Sn2P2Se6 (P21/c): calculated and measured properties

Density. Calculations give 4.714 g/cm³ with PBE, 4.75 g/cm³ with r2SCAN and 4.97 g/cm³ with r²SCAN+rVV10. In the lab it is 5.056 g/cm³ (single crystal, calculated from X-ray cell).

Volume. Calculations give 23.68 Å³/atom with LDA, 25.31 Å³/atom with rev-vdW-DF2, 27.09 Å³/atom with r²SCAN0, 27 Å³/atom with HSE06, 29.12 Å³/atom with vdW-DF2, 27.23 Å³/atom with PBE, 25.39 Å³/atom with optB86b-vdW, 26.07 Å³/atom with MS2, 26.72 Å³/atom with PET-MAD-S 1.6 (machine-learned potential), 26.96 Å³/atom with r2SCAN, 23.9 Å³/atom with revPBE+D3, 24.6 Å³/atom with PBEsol, 27.04 Å³/atom with PBE0 and 28.03 Å³/atom with BEEF-vdW. Measurements give 25.25 Å³/atom (diffraction) and 25.23 Å³/atom (diffraction).

Band gap. Calculations give 1.93 eV with HISS, on the r²SCAN+rVV10 structure, 2.24 eV with QSGW, on the r²SCAN+rVV10 structure, 2.58 eV with PBE0, 1.14 eV with PBEsol, 1.66 eV with mBJ, 1.12 eV with AM05, 1.91 eV with HSE06, corrected for spin-orbit coupling, 1.71 eV with HSE06, 1.18 eV with OFR2, 1.33 eV with r²SCAN+rVV10, corrected for spin-orbit coupling, 1.42 eV with BEEF-vdW, 1.29 eV with PBE, 1.54 eV with r2SCAN and 1.00 eV with revPBE+D3. Measurements give 1.73 eV (single crystal).